Calculated properties

Within r2SCAN meta-GGA, RbPtO$_6$I in P$\bar{3}$1m, #162 is found to have a density ρ of 5.301 g cm⁻³, a mean NN distance of 2.093 Å, a cell parameter a of 5.417 Å and a cell parameter along the c axis of 12.41 Å. RbCr$_5$S$_8$ in C2/m, #12 (+1% biaxial strain parallel to (001)) was studied in HSE06 hybrid DFT, where its maximum local spin moment equals 3.094 Bohr magnetons. An ultrathin sheet of B$_2$NSb was studied in LAK, where its conduction band minimum below the vacuum level equals 4.24 eV. Within DFT-LDA, HfTi$_2$PtSe$_8$ in P2/m, #10 (applied [100]–[010] shear of +1.2%) is found to have an electronic DOS in a window of about ±0.4 eV centered on the Fermi energy of 0.367 states/eV per atom. In experiments on YOCl (P4/nmm), the volume is 16.75 Å³/atom (diffraction). Within DFT-LDA, rhombohedral YOCl is found to have a cell volume per atom of 18.1 Å³/atom. MnCdNi$_2$ in I4/mmm, #139 was studied in r2SCAN meta-GGA, where its electronic DOS in a window of about ±0.4 eV centered on the Fermi energy equals 0.346 states/eV per atom, its maximum local spin moment equals 4.001 Bohr magnetons and its local orbital moment on the most magnetic species equals 0.013 Bohr magnetons. Within MACE-MPA-0 (machine-learned potential), Mg$_3$Mn$_3$Se$_2$Te$_4$ in P3m1, #156 is found to have a cell volume per atom of 31.2 Å³/atom. Within HSE06 hybrid DFT, PbTi$_2$SnO$_6$ in Amm2, #38 (-0.5% [100] uniaxial strain) (remark: doubtful) is found to have an effective mass of electrons of 1.27 m_e.